wz-AlN:In,Y with 12.5% In and 12.5% Y as percentages of all cation sites (zero stress, one Al36In6Y6N48 special quasirandom structure (SQS)) was studied in PBEsol (remark: not checked against measurements), where its a-axis length equals 3.248 Å and its c lattice parameter equals 5.151 Å.
Within PBEsol, sphalerite-type GaN with Ca and Hf occupying 8.33% and 8.33% of the cation sublattice, respectively (zero stress, one Ga40Ca4Hf4N48 special quasirandom structure (SQS)) (remark: not checked against measurements) is found to have an a-axis length of 4.591 Å.
Within PBEsol, anatase TiO2 ((101) film at 0% biaxial strain, space group I41/amd, the ideal anatase cell's axes) (remark: not checked against measurements) is found to have a unit-cell dimension a of 3.770 Å, a b of 3.770 Å, a unit cell parameter c of 9.553 Å and a unit-cell volume per formula unit (V/Z) of 33.94 Å3.
Measurements on Pd3Pb (Pm-3m) find a = 4.01 Å (L1_2 (AuCu3 type)). cubic intermetallic Pd3Pb (Pm-3m) was studied in RPBE, where its unit cell dimension a equals 4.152 Å.
Within PBEsol, wurtzite AlN alloyed with In at 4.17% of the cation sites (zero stress, one Al46In2N48 special quasirandom structure (SQS)) (remark: not checked against measurements) is found to have an a-axis length of 3.129 Å and a c lattice parameter of 5.017 Å.
Within r2SCAN, hexagonal intermetallic YZnGa (P63/mmc) is found to have a unit cell dimension a of 4.349 Å and a unit-cell parameter c of 7.359 Å.
Within r²SCAN+rVV10, wurtzite GaN:Sc with 16.7% cation substitution and Sc columns running along the c axis (Ga40Sc8N48 supercell, zero stress) is found to have an a-axis length of 3.237 Å and a c lattice parameter of 5.187 Å.
Within LDA, Mg-doped polar orthorhombic Hf0.5Zr0.5O2 (Pca2₁) with Mg on 6.25% of cation sites and charge-compensating vacancies on 3.12% of O sites (zero stress, one Hf15Zr15Mg2O62 special quasirandom structure (SQS)) (remark: not checked against measurements) is found to have an a-axis length of 5.167 Å, a lattice parameter b of 5.002 Å and a c lattice parameter of 5.030 Å.
oxygen-doped wurtzite Al0.75Sc0.25N (6.25% of the anion sites) with 2.08% compensating cation vacancies ((0001) film, -3% epitaxial strain, one Al35Sc12N45O3 SQS supercell) was studied in PBEsol (remark: not checked against measurements), where its a-axis length equals 3.131 Å and its c lattice parameter equals 5.138 Å.
Within r²SCAN+rVV10, wurtzite Zn0.67Mg0.33O alloyed with Ca at 8.33% of the cation sites (zero stress, one Zn28Mg16Ca4O48 special quasirandom structure (SQS)) (remark: not checked against measurements) is found to have an a-axis length of 3.288 Å and a c lattice parameter of 5.160 Å.
Measurements on CuAu3 (Pm-3m) find a = 3.98 Å (cubic, ordered). Within r2SCAN, CuAu3 (Pm-3m) is found to have a unit cell dimension a of 4.010 Å.
Measurements on MoNiP (P-62m) find a = 5.858, c = 3.668 Å (Fe2P type, 298 K, powder X-ray diffraction). hexagonal molybdenum nickel phosphide (MoNiP) (P-62m) was studied in r2SCAN, where its unit cell dimension a equals 5.810 Å and its unit-cell parameter c equals 3.733 Å.
Y/Ta co-substituted Pca2₁ Hf0.5Zr0.5O2 (Y on 3.12% of cation sites, Ta on 3.12% of cation sites) (zero stress, one Hf15Zr15YTaO64 special quasirandom structure (SQS)) was studied in PBEsol (remark: not checked against measurements), where its a-axis length equals 5.246 Å, its lattice parameter b equals 5.039 Å and its c lattice parameter equals 5.062 Å.
a rutile cell of 8 TiO2 formula units with 4 Ti replaced with Y and 2 O atoms removed (energetically most favorable arrangement found, stress-free (P1), referred to the ideal rutile cell with a ≤ b) was studied in PBEsol (remark: not checked against measurements; the rutile cell is probably only metastable), where its unit-cell dimension a equals 4.479 Å, its b equals 4.984 Å, its unit cell parameter c equals 3.408 Å, its unit-cell volume per formula unit (V/Z) equals 37.39 Å3 and its largest deviation of α, β or γ from 90° equals 10.5 °.
As measured, Pd3Ga7 (Im-3m) has a = 8.772 Å. Within r2SCAN, cubic intermetallic Pd3Ga7 (Im-3m) is found to have a unit cell dimension a of 8.777 Å.
Within LDA, B1-phase Al0.75Sc0.25N with Zr occupying 6.25% of the cation sites and 2.08% of the cation sites vacant for charge compensation (zero stress, one Al32Sc12Zr3N48 special quasirandom structure (SQS)) (remark: not checked against measurements) is found to have an a-axis length of 4.182 Å.
Experimentally, W2CoB2 (Immm) has a = 3.177 Å (quoted experimental cell, on the paper's own axes). Within r2SCAN, orthorhombic tungsten cobalt boride (W2CoB2) (Immm) is found to have a unit cell dimension a of 3.1673 Å, a b of 4.5396 Å and a unit-cell parameter c of 7.0655 Å.
tetragonal barium titanium oxide (BaTiO3) (P4mm) (tetragonal perovskite structure) was studied in RPBE (remark: in r2SCAN the structure is unstable, or nearly so, even before it's strained), where its unit cell dimension a equals 3.987 Å and its unit-cell parameter c equals 4.439 Å.
wurtzite GaN with Zn on 4.17% of the cation sites and Ta on 2.08% of the cation sites (stress-free, one quasi-random Ga45Zn2TaN48 cell) was studied in HSE06 (remark: not checked against measurements), where its a-axis length equals 3.195 Å and its c lattice parameter equals 5.187 Å.
wurtzite ZnO with indium substituted on 4.17% of cation sites and a compensating cation-vacancy concentration of 2.08% of cation sites (zero stress, one Zn45In2O48 special quasirandom structure (SQS)) was studied in r²SCAN+rVV10 (remark: not checked against measurements), where its a-axis length equals 3.246 Å and its c lattice parameter equals 5.172 Å.
LiPdIn2 (Fm-3m) was studied in RPBE, where its unit cell dimension a equals 6.722 Å.
Within r2SCAN, Mg-doped polar orthorhombic ZrO2 (Pca2₁) with Mg on 3.12% of cation sites and charge-compensating vacancies on 1.56% of O sites ((111) film, +1% epitaxial strain, one Zr31MgO63 SQS supercell) (remark: not checked against measurements) is found to have an a-axis length of 5.305 Å, a lattice parameter b of 5.093 Å and a c lattice parameter of 5.120 Å.
La-doped layered hexagonal AlN (16.7% of cation sites, layers held flat) (zero stress, one Al40La8N48 special quasirandom structure (SQS)) was studied in r²SCAN+rVV10 (remark: not checked against measurements), where its a-axis length equals 3.445 Å and its c lattice parameter equals 4.497 Å.
layered hexagonal (held flat) AlN with Mg on 16.7% of the cation sites and Si on 16.7% of the cation sites (stress-free, one quasi-random Al32Mg8Si8N48 cell) was studied in r2SCAN (remark: not checked against measurements), where its a-axis length equals 3.306 Å and its c lattice parameter equals 4.149 Å.